{"compound": "SnGe2SiO8", "space_group": "C2/m", "system": "neutral Sn-on-Ge antisite, 36-atom cell, from the pure elements", "method": "DFT-PBE", "remark": "doubtful: it includes the strain energy of another functional's geometry", "formation energy [eV]": 1.35}
{"compound": "rutile SnO2 (110) surface", "system": "film 6.7 angstroms in thickness", "method": "DFT-PBEsol", "mean nearest-neighbor separation [angstrom]": 2.015, "geometric slab thickness excluding atomic radii [angstrom]": 6.395, "minimum interatomic distance [angstrom]": 1.984}
{"compound": "NbAs (100) surface", "space_group": "I41md, no. 109", "system": "film 5.2 angstroms in thickness", "method": "DFT-PBEsol", "surface energy γ [J m-2]": 2.59}
{"compound": "LaBi3Al4O12", "space_group": "Im-3m, no. 229", "method": "MACE-MPA-0 (machine-learned potential)", "remark": "doubtful: the cell and its end members may not have kept one structure", "mixing energy relative to LaAlO3 and BiAlO3 in the Pm-3m structure [meV atom⁻¹]": 0.354}
{"compound": "Ca2Mn3O8", "space_group": "C2/m, no. 12", "system": "chromium incorporated on the manganese sublattice (site 2 of 2), 1 out of 6", "method": "hybrid DFT (HSE06)", "calculated largest gap near EF [eV]": 2.760, "calculated energy separation between the highest filled and lowest empty states [eV]": 2.760, "total magnetic moment per cell [Bohr magnetons]": 17, "maximum atom-resolved spin moment [Bohr magnetons]": 2.980}
{"compound": "CsRbHfF6", "space_group": "P3m1", "method": "DFT-PBEsol", "remark": "doubtful: it includes the strain energy of another functional's geometry", "E_form [eV per atom]": -3.42}
{"compound": "Zr", "space_group": "Fm-3m", "system": "(001) surface, 8.9 Å film", "method": "WC", "remark": "doubtful: it includes the strain energy of another functional's geometry", "surface energy γ [J m-2]": 1.57, "measured": "Zr (α (hcp), P63/mmc): mean surface energy 1.9 J/m²"}
{"compound": "Si4C (11-20) surface", "space_group": "R3m, no. 160", "system": "film 5.2 angstroms in thickness", "method": "DFT-PBEsol", "calculated VBM–CBM gap [eV]": 0.00, "measured": "Si0.8C0.2 (alloy, amorphous): band gap 2.0 eV (film, plasma-deposited from SiH4 and C2H4)"}
{"compound": "Ti3Cr3S (010) surface", "space_group": "Cm, no. 8", "system": "film 7.6 angstroms in thickness", "method": "DFT (LDA)", "remark": "doubtful", "calculated VBM–CBM gap [eV]": 0.00}
{"compound": "skippenite (Bi2Se2Te)", "space_group": "R-3m, no. 166", "system": "two-dimensional crystal, 3 layers thick", "method": "MACE-MPA-0+D3(BJ) (machine-learned potential)", "cleavage energy [J m-2]": 0.39}
{"compound": "cubic ZrN (001) surface", "system": "film 20.5 angstroms in thickness", "method": "DFT-PBEsol", "mean nearest-neighbor separation [angstrom]": 2.238, "geometric slab thickness excluding atomic radii [angstrom]": 18.27, "minimum interatomic distance [angstrom]": 2.133}
{"compound": "orthorhombic PdSi", "method": "DFT-PBEsol", "lattice parameter a [angstrom]": 5.549, "b-axis lattice constant [angstrom]": 3.451, "lattice constant c [angstrom]": 6.081, "theoretical density [g/cm3]": 7.671, "mean nearest-neighbor separation [angstrom]": 2.431, "minimum interatomic distance [angstrom]": 2.431, "measured": "a = 5.65, b = 3.4, c = 6.15 Å (powder, X-ray diffraction, on the paper's own axes), density 7.62 g/cm³ (MnP type, X-ray density)"}
{"compound": "Pt6TiSi2", "space_group": "P3, no. 143", "system": "antimony incorporated on the silicon sublattice (site 1 of 2), 1 out of 6", "method": "DFT-PBE", "remark": "doubtful: it includes the strain energy of another functional's geometry", "substitution energy [eV]": 1.53}
{"compound": "Al3Sb2P (100) surface", "space_group": "I-4m2, no. 119", "system": "film 6.4 angstroms in thickness", "method": "DFT-PBE", "surface energy γ [J m-2]": 0.63}
{"compound": "ordered AlAs0.8Sb0.2", "space_group": "R3m, no. 160", "method": "DFT-PBEsol", "lattice parameter a [angstrom]": 4.087, "lattice constant c [angstrom]": 50.08}
{"compound": "ordered Si0.5Ge0.5 (001) surface", "space_group": "Pmma, no. 51", "system": "22.2 Å layer with hydrogen surface passivation", "method": "HSEsol", "calculated direct gap Eg,dir [eV]": 1.281}
{"compound": "WMoCuAl5", "space_group": "P4/mmm, no. 123", "system": "neutral copper vacancy, cell size N_atoms = 32", "method": "DFT-PBE", "average outward movement of the atoms coordinating the defect site [angstrom]": -0.018, "displacement d_max of the most displaced host atom [angstrom]": 0.022}
{"compound": "NiFe", "space_group": "Pmma, no. 51", "method": "PET-OMat-S (machine-learned potential)", "mean atomic volume [Å^3/atom]": 11.2, "measured": "NiFe (P4/mmm): volume 11.49 Å³/atom (diffraction)"}
{"compound": "CsK3Br4", "space_group": "Im-3m", "system": "Se substituting for Br, 6.25% Se", "method": "WC", "total magnetic moment per cell [Bohr magnetons]": 1, "maximum atom-resolved spin moment [Bohr magnetons]": 0.904}
{"compound": "KRb3Ni2O4", "space_group": "Amm2, no. 38", "method": "PBE+U", "calculated VBM–CBM gap [eV]": 2.76}
{"compound": "ordered Ga0.75Al0.25N (11-20) surface", "space_group": "P3m1, no. 156", "system": "film 7.9 angstroms in thickness", "method": "HSE06@PBE", "IP [eV]": 6.63}
{"compound": "Ti2TaHfSi4", "space_group": "Pmmm", "method": "vdW-DF", "mean atomic volume [Å^3/atom]": 16.5}
{"compound": "B20 PtAl (001) surface", "system": "film 12.2 angstroms in thickness", "method": "DFT (r2SCAN)", "DOS near EF (about ±0.2 eV) [states/eV per atom]": 0.223}
{"compound": "NbP", "space_group": "I41md, no. 109", "method": "DFT-PBEsol", "lattice parameter a [angstrom]": 3.321, "lattice constant c [angstrom]": 11.27, "theoretical density [g/cm3]": 6.623, "mean nearest-neighbor separation [angstrom]": 2.516, "average distance from Nb to its 6 nearest neighbors [angstrom]": 2.521, "measured": "a = 3.334, c = 11.373 Å (single crystal, single-crystal X-ray diffraction), density 6.504 g/cm³ (X-ray)"}